Calculated properties

We ran DFT-LDA on PtCu2 (space group No. 227) and found that its volume per atom is 12.1 A^3/atom.

We ran MS-PBEl on A15 V3Pt (space group Pm-3n) and found that its volume per atom is 13.6 A^3/atom. When it is measured, the volume is 13.95 Å³/atom (diffraction).

When SrYAl4 (space group F-43m) (-0.5% biaxial strain in the (110) plane) is calculated with r2SCAN+SOC, the volume per atom is 21.5 A^3/atom.

We ran r2SCAN meta-GGA on NiPtCo2Cu2 (space group No. 123) (+0.5% (001) biaxial strain) and found that its volume per atom is 12.0 A^3/atom.

We ran DFT (PBEsol) on Zn2SrF6 (space group No. 12) and found that its volume per atom is 14.6 A^3/atom.

We ran HSE06 hybrid DFT on Ca4Cu3AuGa2 (space group Cm) and found that its volume per atom is 21.9 A^3/atom.

We ran r2SCAN+rVV10 on Ti3ZrHf2N6 (space group No. 12) (P = 9 GPa) and found that its volume per atom is 10.3 A^3/atom.

When CaHN (space group I4mm) is calculated with TPSS, the volume per atom is 11.8 A^3/atom.

When Mg2Ge2PBi3 (space group No. 5) is calculated with SOGGA, the volume per atom is 29.8 A^3/atom.

We ran SOGGA on BiCu4 (space group No. 87) and found that its volume per atom is 14.4 A^3/atom.

We ran WC on HfPdZn2 (space group F-43m) and found that its volume per atom is 15.4 A^3/atom.

When CuPdLa2Ge2 (space group No. 187) (+0.8% axial strain in the [1-100] direction) is calculated with DFT (PBEsol), the volume per atom is 21.9 A^3/atom.

We ran r2SCAN meta-GGA on tin(IV) oxide (space group No. 122) and found that its volume per atom is 22.4 A^3/atom. In experiments on SnO2 (P42/mnm), the volume is 11.91 Å³/atom (diffraction).

We ran DFT-LDA on BaSeBr (space group No. 71) (-3% axial strain in the [010] direction) and found that its volume per atom is 33.6 A^3/atom.

We ran PBEsol+D3(BJ) on Zn3HgSeTe3 (space group No. 160) and found that its volume per atom is 27.8 A^3/atom.

We ran r2SCAN+rVV10 on rhombohedral elemental bismuth and found that its volume per atom is 35.5 A^3/atom. Experimentally, it has a volume of 34.99 Å³/atom (4 K, diffraction).

When zirconium disulphide (space group No. 166) (-2% (0001) biaxial strain) is calculated with MACE-MPA-0+D3(BJ) (machine-learned potential), the volume per atom is 21.8 A^3/atom.

When delafossite ScCuO2 (space group R-3m) (-0.8% uniaxial strain along [1-100]) is calculated with SevenNet-0 (machine-learned potential), the volume per atom is 13.0 A^3/atom. In experiments on unstrained ScCuO2 (R-3m), the volume is 12.75 Å³/atom (diffraction).

We ran vdW-DF3-opt2 on BaNaAs (space group No. 129) and found that its volume per atom is 29.7 A^3/atom.

When MnPbF6 (space group No. 148) is calculated with DFT (PBEsol), the volume per atom is 15.3 A^3/atom.

When Mo2VNb (space group No. 123) is calculated with OFR2, the volume per atom is 15.3 A^3/atom.

When TiHf2S2Se4 (space group No. 156) (-3% (0001) biaxial strain) is calculated with rVV10, the volume per atom is 22.7 A^3/atom.

When ZrSc2MgO (space group No. 123) is calculated with DFT-LDA, the volume per atom is 17.0 A^3/atom.

We ran PET-OMat-S (machine-learned potential) on thallium(I) hexafluoroarsenate (space group No. 148) (+1.5% (11-20) biaxial strain) and found that its volume per atom is 17.2 A^3/atom.